Calculated properties

| formula | space group | experiment | theory | result |
|---|---|---|---|---|
| BaLaAgS3 | No. 62 | - | HSE06 | calculated min. direct gap 2.67 eV; calculated E_gap with SO coupling 2.67 eV |
| LaMg3Al2 | Immm | - | r2SCAN | La 5d orbital occupancy per atom 2.6; centroid of the occupied La 5d PDOS (E_F = 0) -1.91 eV; La 4f orbital occupancy per atom 0.1; centroid of the occupied La 4f PDOS (E_F = 0) -1.26 eV; Al 3p orbital occupancy per atom 3.1; centroid of the occupied Al 3p PDOS (E_F = 0) -1.97 eV |
| NaLi2PuCl8 | P-1 | - | r2SCAN+U | nearest-neighbour Li–Cl distance 2.29 angstrom; nearest-neighbour Pu–Cl distance 2.50 angstrom; nearest-neighbour Na–Cl distance 2.67 angstrom |
| SrRhBi | No. 11 | - | r2SCAN+rVV10 | electric field gradient (EFG) V_zz at strontium nuclei -6.63 ×10²¹ V/m²; η_Q(Sr) 0.31; Sr NQCC (absolute value) 48.9 MHz; highest Sr NQR frequency 8.09 MHz; electric field gradient (EFG) V_zz at rhodium nuclei 3.45 ×10²¹ V/m²; η_Q(Rh) 0.85 |
| Li2CeNdSe4 | P2/m | - | r2SCAN+rVV10 | E_f -1.9 eV per atom |
| In2USnTe4 | No. 10 | - | r2SCAN+rVV10 | average net Bader charge per In atom 0.57 e; average net Bader charge per U atom 1.67 e; average net Bader charge per Sn atom 0.69 e; average net Bader charge per Te atom -0.87 e |
| C10H14O3 | No. 4 | - | r2SCAN+rVV10 | bulk modulus K 12 GPa |
| YScO3 | No. 148 | - | r2SCAN | elastic constant C11 292 GPa; elastic constant C12 145 GPa; elastic constant C13 104 GPa; elastic constant C33 223 GPa; elastic constant C44 75.5 GPa; elastic constant C14 9.0 GPa |
| Li4PbSnO6 | No. 5 | - | r2SCAN | E_f -1.8 eV per atom |
| RbK2PuI6 | No. 146 | - | r2SCAN+rVV10 | magnetization M 0.5 μ_B/atom |
| AlAsO4 | No. 4 | AlAsO4 (P3121): formation enthalpy = -1431.1 kJ/mol (298.15 K) | r2SCAN | E_f -2.1 eV per atom |
| PtAsP | No. 198 | - | r2SCAN | Pt 5d orbital occupancy per atom 8.6; occupied Pt 5d band center relative to the valence band maximum -4.42 eV; As 4s orbital occupancy per atom 1.7; occupied As 4s band center relative to the valence band maximum -11.21 eV; As 4p orbital occupancy per atom 3.4; occupied As 4p band center relative to the valence band maximum -3.87 eV |
| La4NTeSe2 | Cmcm | - | r2SCAN+rVV10 | electric field gradient (EFG) V_zz at nitrogen nuclei 0.73 ×10²¹ V/m²; η_Q(N) 0.19; N NQCC (absolute value) 0.360 MHz; highest N NQR frequency 0.287 MHz; electric field gradient (EFG) V_zz at tellurium nuclei 17.7 ×10²¹ V/m²; η_Q(Te) 0.15 |
| Gd2Mn3Sb4S12 | No. 2 | Gd2Mn3Sb4S12 (C2/m): volume = 22.04 Å³/atom (293 K, diffraction) | r2SCAN | volume per atom 22 Å³ per atom |
| NaBiCo2F8 | Cmmm | - | r2SCAN+U | electron effective mass along the a axis 22 m0 |
| Ba2Ag2HfSe5 | No. 12 | - | r2SCAN+rVV10 | electron effective mass along b 0.21 m0; effective electron mass at 9° to the a direction 0.86 m0; electron effective mass at 9° from c* 2.2 m0 |